First-principles data

formula & symmetry & case & measured & theory & remark & result \\
\hline
Sn2HfRuO6 & P4/mmm, #123 & at 4 GPa & - & revPBE & - & mean density of states in a window of roughly ±0.2 eV centred on E$_{F}$ 0.356 states/eV per atom; near-E$_{F}$ spin polarization 3.37 %; largest atomic spin magnetic moment 0.774 μB \\
PbPd3S4 & Pmmm & - & - & GGA-PBEsol & - & mean density of states in a window of roughly ±0.2 eV centred on E$_{F}$ 0.361 states/eV per atom \\
rock-salt hafnium nitride & Fm$\bar{3}$m & - & shear modulus 202 GPa (cubic), Young's modulus 498 GPa (rock salt, orientation average from single-crystal elastic constants), C11 679 GPa (295 K, neutron scattering), C12 119 GPa (295 K, neutron scattering) & PBE+SOC & - & mean density of states in a window of roughly ±0.2 eV centred on E$_{F}$ 0.309 states/eV per atom; Fermi-surface average of v$_{F}$ 10.51 10⁵ m/s; VRH shear modulus G 155.0 GPa; isotropic Young's modulus in the Voigt–Reuss–Hill (VRH) scheme 389.1 GPa; elastic stiffness coefficient c$_{11}$ 575.9 GPa; elastic stiffness coefficient c$_{12}$ 109.2 GPa \\
WV$_{2}$CrN$_{4}$ & P$\bar{3}$m1 & - & - & revPBE & - & mean density of states in a window of roughly ±0.2 eV centred on E$_{F}$ 0.391 states/eV per atom \\
NbMoCN & P3m1 & +1.5% strain applied along the [0001] axis & - & GGA-PBE & - & mean density of states in a window of roughly ±0.2 eV centred on E$_{F}$ 0.358 states/eV per atom; Fermi-surface average of v$_{F}$ 3.196 10⁵ m/s \\
Co$_{4}$InGe$_{3}$ & R3 & - & - & GGA-PBEsol & - & mean density of states in a window of roughly ±0.2 eV centred on E$_{F}$ 0.772 states/eV per atom; near-E$_{F}$ spin polarization -49.42 %; largest atomic spin magnetic moment 0.273 μB \\
ScZnTl & P6$_{3}$/mmc & - & - & GGA-PBEsol & - & mean density of states in a window of roughly ±0.2 eV centred on E$_{F}$ 0.718 states/eV per atom \\
CaSrNb$_{2}$O$_{6}$ & P4/mmm & - & - & GGA-PBE & doubtful & mean density of states in a window of roughly ±0.2 eV centred on E$_{F}$ 0.244 states/eV per atom \\
KBiHf$_{2}$Se$_{6}$ & P4/mmm & - & - & GGA-PBE & doubtful & mean density of states in a window of roughly ±0.2 eV centred on E$_{F}$ 0.114 states/eV per atom \\
TiVCo$_{2}$ & Pmm2 & biaxial ε$_{∥}$ = -1.2%, (001) plane & - & GGA-PBE & - & mean density of states in a window of roughly ±0.2 eV centred on E$_{F}$ 1.173 states/eV per atom; Fermi-surface average of v$_{F}$ 2.377 10⁵ m/s; E$_{strain}$ 3.251 meV per atom; average of the two in-plane principal stresses (tension taken as positive) -3.803 GPa \\
Eu2AgCuAs2 & P-6m2 & on the lattice of Eu2AgCuP2 & - & GGA-PBEsol & doubtful & mean density of states in a window of roughly ±0.2 eV centred on E$_{F}$ 0.864 states/eV per atom; near-E$_{F}$ spin polarization 93.62 % \\
SbNbTe4 & - & sheet, +3% uniaxial strain in its plane, at right angles to a shortest lattice vector, other dimensions held & - & GGA-PBEsol & - & mean density of states in a window of roughly ±0.2 eV centred on E$_{F}$ 0.674 states/eV per atom; uniaxial stress (tension positive) 1.115 N/m \\